DFT results

Within r²SCAN, BiGe4Ni2Y4 [C2/m, no. 12] is found to have a color coordinate L* of 75, a color coordinate a* of 1, a CIELAB yellow-blue coordinate b* of 5 and a C* value in CIELAB color space of 5.
Within r²SCAN, BaCu4Te3 [Cmcm, no. 63] is found to have a V_zz(Ba) of 4.68 ×10²¹ V/m², an asymmetry parameter of the electric field gradient at Ba of 0.32, a Ba quadrupolar coupling magnitude of 26.7 MHz and a highest Ba NQR frequency of 13.6 MHz.
GaLa4OSb [Cmcm, no. 63] was studied in r2SCAN+rVV10, where its shortest La–O distance equals 2.36 Å, its shortest La–Ga distance equals 3.14 Å and its shortest La–Sb distance equals 3.34 Å.
Experimentally, Na2ZnGe2S6 (Cc) has a density of 2.947 g/cm³ (monoclinic, calculated from X-ray cell). Na2ZnGe2S6 [Cc] was studied in r²SCAN, where its G-modulus equals 14.5 GPa, its Young's modulus (Y) equals 36.6 GPa, its transverse contraction ratio equals 0.26, its density ρ equals 2.91 g/cc, its bulk modulus of elasticity equals 23.3 GPa and its elastic anisotropy (universal index) equals 1.0.
Ca3Pt4Si2 [C2/m, no. 12] was studied in r²SCAN, where its density ρ equals 8.89 g/cc.
Within r²SCAN, Ni2RhW [I-4m2, no. 119] is found to have an average partial charge on tungsten by Bader partitioning of 0.94 e, an average partial charge on nickel by Bader partitioning of -0.17 e and an average partial charge on rhodium by Bader partitioning of -0.60 e.
Within r2SCAN+U, MnO2Rb [P-1, no. 2] is found to have a largest spin magnetic moment in an atom-centered sphere of 3.24 μ_B.
F8Pu2Ti [C2/m, no. 12] was studied in r2SCAN+U, where its formation energy from the elements equals -3.89 eV per atom.
Experiment gives MnO6SnTe (chiral trigonal, MnSb2O6 type, P321) an ordered moment of 5.1 μB (for Mn, 3 K, neutron powder diffraction). MnO6SnTe [P-31c, no. 163] was studied in HSE06, where its maximum absolute site-projected moment within Mn spheres equals 4.37 μ_B.
Within r²SCAN, Au4InGaSn2 [Imma] is found to have a bare Drude plasma energy of 8.33 eV, a minimum unscreened ħω_p over polarizations of 8.23 eV, a lowest bulk plasmon energy of 10.33 eV, a negative of the ratio of the real to the imaginary part of the permittivity at 633 nm of 1.2, a solar absorptance α_s (opaque) of 14 % and a luminous transmittance of a 10 nm thick film of 16 %.
Within r²SCAN, SrYIn [P4/nmm] is found to have a G-modulus of 15.1 GPa, a Young's modulus (Y) of 39.2 GPa, a transverse contraction ratio of 0.29, a density ρ of 4.47 g/cc, a bulk modulus of elasticity of 31.2 GPa and an elastic anisotropy (universal index) of 0.74.
Within r2SCAN+rVV10, SbSn3 [P4/mmm, no. 123] is found to have an elastic stiffness C11 of 86.1 GPa, an elastic stiffness C12 of 68.0 GPa, an elastic stiffness C13 of 18.8 GPa, an elastic stiffness C33 of 141 GPa, an elastic stiffness C44 of 12.6 GPa and an elastic stiffness C66 of 59.1 GPa.
Within r²SCAN, CoInPtZr [F-43m, no. 216] is found to have a real permittivity ε′ at 633 nm of 12 and an imaginary dielectric function ε_2(633 nm) of 17.
Within r2SCAN+U, LiCuMnCl6 [P42nm] is found to have a volume of 21.9 Å3/atom.
Within r2SCAN+U+rVV10, C4H12Co2N2O8P2 [P-1] is found to have a shortest N–H distance of 1.03 Å, a shortest H–C distance of 1.09 Å, a shortest P–O distance of 1.52 Å and a shortest Co–O distance of 1.92 Å.
Within r2SCAN+U, FFeO [Pnma, no. 62] is found to have a conduction-band effective mass along b of 4.5 m₀ and an effective mass of electrons along the crystallographic c axis of 9.7 m₀.